formula, space group, system, theory, remark, result, observed
NiZnGaBi, P3m1, -, SevenNet-l3i5 (machine-learned potential), -, volume 19.6 Å³ per atom, -
MgSc2S4, Fd-3m, -, mBJ, -, theoretical band gap 2.51 eV, "band gap 3.0 eV (powder, 300 K, optical)"
BiSb3Te6, -, "neutral Sb-on-Te antisite (site 4 of 6) in a sheet, 20-atom cell", PBE+D3, -, work function 4.91 eV, -
indium monosulfide, "P63/mmc, No. 194", "isolated sheet, 1-layer", PBE+D3(BJ), -, theoretical band gap 1.86 eV, "bulk InS (Pnnm): band gap 1.9 eV (single crystal, 300 K, optical measurements)"
willemite-II silicon nitride, -, "neutral nitrogen vacancy defect (Vac_N), 28-site supercell", GGA-PBEsol, -, mean outward shift of the defect site's first shell of neighbours -0.063 Å; largest shift of a host atom 0.079 Å, -
full-Heusler VMn2Si(110) surface, -, 5.9 Å thick film, GGA-PBEsol, doubtful, surface energy 2.98 J/m², -
ordered Sn0.5Si2.5C, "Cm, No. 8", -, DFT-LDA, -, density of states within about 0.4 eV of the Fermi level 0.232 states/eV per atom, -
ordered Sn0.25Si0.5Ge0.25, "P3m1, No. 156", -, GGA-PBEsol, doubtful, density of states within about 0.4 eV of the Fermi level 0.085 states/eV per atom, -
TiNbGe4(010) surface, "Amm2, No. 38", 9.3 Å thick film, GGA-PBE, -, surface energy 1.28 J/m², -
La2SnS5(100) surface, "Pbam, No. 55", 7.9 Å thick film, GGA-PBE, -, mean distance to the nearest neighbour 2.685 Å; distance between the film's outermost nuclei 6.784 Å; shortest distance between two atoms 2.481 Å, -
ordered MoS0.5Se1.5, "P3m1, No. 156", "nitrogen replacing sulfur (N_S), 1 of 4 replaced", DFT-LDA, -, theoretical gap between filled and empty levels 0.000 eV, -
3C-aluminum nitride, -, "germanium replacing nitrogen (Ge_N), 1 of 16 replaced", PBE+D3(BJ), -, net spin moment of the cell 1 μB; largest spin moment on one atom 0.512 μB, -
BiSb3Se2Te4, "Pm, No. 6", "isolated sheet, 1-layer", rev-vdW-DF2, doubtful: it includes the strain energy of another functional's geometry, energy of formation -0.09 eV per atom, -
Rb3As5O9, "P31m, No. 157", "silicon replacing arsenic (Si_As) (site 1 of 2), 1 of 10 replaced", r2SCAN0+D4, -, theoretical widest gap near the Fermi level 4.210 eV; theoretical gap between filled and empty levels 4.210 eV; net spin moment of the cell 1 μB; largest spin moment on one atom 0.088 μB, -
ScCu2GaO4, "P-3m1, No. 164", "mercury replacing gallium (Hg_Ga), 1 of 4 replaced", DFT-LDA, "doubtful: the moment doesn't fit the electron count, so bands are partly filled on this k-mesh", net spin moment of the cell 0.797 μB; largest spin moment on one atom 0.068 μB, -
Mo2RuIrO8, Cmmm, -, GGA-PBE, "doubtful: the average over energy may be far from the value at the Fermi level itself, and can even change the other way", density of states within about 0.4 eV of the Fermi level 0.465 states/eV per atom, -
ZnGaPS, R3m, "(11-20) surface, 7.6 Å film", HSE06@PBE, -, ionization potential 6.28 eV, -
Al2AsP, Cm, -, r²SCAN, doubtful: it includes the strain energy of another functional's geometry, energy of mixing from AlAs and AlP in the P63mc structure 6.987 meV/atom, -
rock-salt scandium mononitride, -, "neutral scandium vacancy defect (Vac_Sc), 54-site supercell", GGA-PBEsol, -, theoretical gap between filled and empty levels 0.000 eV, -
indium(III) antimonide, -, "neutral indium vacancy defect (Vac_In), 32-site supercell", GGA-PBE, -, mean outward shift of the defect site's first shell of neighbours -0.461 Å; largest shift of a host atom 0.461 Å, -
germanium(111) surface, -, "slab thickness 10.0 Å, H-passivated", SevenNet-l3i5 (machine-learned potential), -, surface energy relative to the bulk and H2 molecules 0.348 J/m², -
Ti3Co3Si2Ge, "P-6, No. 174", -, AM05, -, energy of formation -0.82 eV per atom, -
C49 TiSi2, Cmcm, "(100) surface, 7.0 Å film", GGA-PBEsol, -, work function 4.31 eV, TiSi2 (Fddd): work function 4 eV
SrPbNb2O6, "Fm-3m, No. 225", -, GGA-PBEsol, -, transverse speed of sound in a polycrystal 2.841 km/s; elastic Debye temperature 404.3 K, -
IrAgSi2, Pmn21, "Co substituting for Ir, 12.5% Co", GGA-PBEsol, -, density of states within about 0.4 eV of the Fermi level 0.358 states/eV per atom, -
ordered Si0.5Ge0.5C, "P-4m2, No. 115", -, DFT-LDA, -, shear modulus (Hill average) 172.4 GPa; Young's modulus (Hill average) 409.1 GPa; energy of mixing from SiC and GeC in the F-43m structure 6.091 meV/atom; Poisson's ratio (Hill average) 0.186; longitudinal speed of sound in a polycrystal 9.715 km/s; transverse speed of sound in a polycrystal 6.033 km/s, -
Al3PAs2, Cc, "(010) surface, 6.0 Å film", GGA-PBE, -, ionization potential 5.44 eV, -
Cd2Zn4S3Te3, "Cm, No. 8", "phosphorus replacing tellurium (P_Te) (site 2 of 3), 1 of 9 replaced", PET-OMAD-S (machine-learned potential), -, substitution energy 0.68 eV, -
Zn2PI, -, "neutral Zn vacancy (3-fold site) in a sheet, 36-atom cell, from the pure elements", PET-OMat-S (machine-learned potential), -, defect formation energy 2.84 eV, -
PdAu, R-3m, "(10-10) surface, 5.7 Å film", GGA-PBEsol, -, work function 5.28 eV, -
Li4GeSiS6(010) surface, "Cm, No. 8", 17.7 Å thick film, GGA-PBE, -, ionization potential 5.95 eV, -
CoNiGeSi, "P21/m, No. 11", -, GGA-PBEsol, -, lattice constant a 5.192 Å; lattice constant b 3.240 Å; lattice constant c 5.851 Å; density 7.367 g/cm³; mean distance to the nearest neighbour 2.280 Å; β of the conventional cell 90.41 °, -